Computed values

PBE predicts that InGa2AlO6 (space group Cm) (-1% uniaxial strain along [100]) has a hole effective mass (harmonic mean over directions) of 2.977 m0, a strain energy E_s of 0.540 meV per atom and a uniaxial normal stress (compression negative) of -1.334 GPa.
GFN1-xTB (tight binding) gives rock-salt silver monoiodide an energy relative to the P4/nmm phase of -31.02 meV per atom.
TASK gives Mo4STe7 (space group Pm) (+3.6% shear strain between [100] and [001]) a theoretical min. direct gap of 0.871 eV.
PET-OMat-S (machine-learned potential) predicts that WCrN (space group P4/nmm) (-1% uniaxial strain along [110]) has an atomic volume of 10.7 Å³/atom.
PBEsol gives GaAlN2 (space group Pm) (-0.75% biaxial strain in the (100) plane) a longest Ga–X distance (X = first-shell neighbor) of 2.108 angstrom and an out-of-plane strain normal to (100) of 0.347 %.
LAK gives cadmium metastannate (CdSnO₃) (space group C2/m, #12) (remark: doubtful) a hole effective mass (harmonic mean over directions) of 1.631 m0.
LDA gives lithium gallium ditelluride (LiGaTe₂) (space group P4/mmm, #123) a D(E) averaged from about 0.4 eV below to about 0.4 eV above E_F of 0.383 states/eV per atom.
PBE predicts that Al3NP2 (space group P3m1) (+3% biaxial strain in the (0001) plane, other dimensions held) has a mean NN distance of 2.178 angstrom, a shortest bond length from P to its first coordination sphere of 2.338 angstrom and a longest P–X distance (X = first-shell neighbor) of 2.391 angstrom.
PET-OMat-S (machine-learned potential) gives aluminium nitride (AlN) (uniaxial [112̄0] strain of -1.5%) an atomic volume of 10.5 Å³/atom. Experiment gives unstrained AlN (P63mc) a volume of 10.43 Å³/atom (diffraction).
HSE06 gives hexagonal germanium(IV) oxide a theoretical min. direct gap of 5.138 eV. Experiment gives GeO2 (P3221) a band gap of 6.6 eV (hexagonal, quartz type).
PET-OMat-S (machine-learned potential) predicts that strontium monoselenide (SrSe) (space group Fm3̄m, #225) (lattice parameters set to SrS values) (remark: without LO-TO splitting) has a highest phonon wavenumber at q = 0 (without LO–TO splitting) of 161 1/cm. Measurements on unstrained SrSe (Fm-3m) find a zone-centre TO phonon of 141 cm⁻¹.
PBE+D3(BJ) predicts that AlBN₂ (space group Amm2, #38) has an atomic volume of 10.4 Å³/atom.
PBEsol predicts that ScGaN₂ (space group R3̄m, #166) (remark: without LO-TO splitting) has a highest phonon wavenumber at q = 0 (without LO–TO splitting) of 639 1/cm.
PBE gives zinc-blende gallium mononitride (space group F4̄3m, #216) a conduction-band effective mass of 0.14 m0. In the lab, GaN (F-43m) shows an electron mass of 0.15 m_e (zincblende, band edge).
PBE+D3(BJ) gives Hf₄S₇Se (space group P3m1, #156) (-0.75% isotropic strain within the (0001) plane) (remark: doubtful) a relative permittivity ε_r (electronic contribution, averaged over directions) of 9.787 and a n_avg (long-wavelength limit, mean over directions) of 3.128.
PBE predicts that B20 ruthenium monosilicide has a Poisson's ratio (Voigt–Reuss–Hill average) of 0.292, a polycrystalline P-wave velocity of 6.502 km s⁻¹, a v_t (polycrystal) of 3.525 km s⁻¹ and a θ_D^el of 494.7 K.
HSE06@PBE predicts that CdZn2O3 (space group P63mc) has a theoretical min. direct gap of 1.646 eV.
optB88-vdW predicts that Nb₂WMoS₈ (space group Pmm2, #25) (uniaxial [100] strain of +3%) (remark: doubtful) has a D(E) averaged from about 0.4 eV below to about 0.4 eV above E_F of 0.445 states/eV per atom.
SevenNet-0 (machine-learned potential) gives MgY₂Ge₂ (space group P4/mbm, #127) (-3% isotropic strain within the (100) plane) an atomic volume of 22.2 Å³/atom.
PET-OMAD-S (machine-learned potential) gives TiHfCN (space group R3m, #160) a ΔE_f of -1.49 eV per atom.
PBEsol predicts that Pt2Ge (space group P63/mmc) (at 20 GPa) has an atomic volume of 14.0 Å³/atom.
PBEsol predicts that a sheet of ScSbTe3 (remark: doubtful) has a conduction band minimum below the vacuum level of 3.49 eV.
PBE predicts that CsSbP₂ (space group Fd3̄m, #227) has an atomic volume of 47.5 Å³/atom.
LDA predicts that B1 indium mononitride (uniaxial [001] strain of +0.75%) (remark: doubtful: the result may owe much to the strain of another method's geometry) has a D(E) averaged from about 0.2 eV below to about 0.2 eV above E_F of 0.040 states/eV per atom.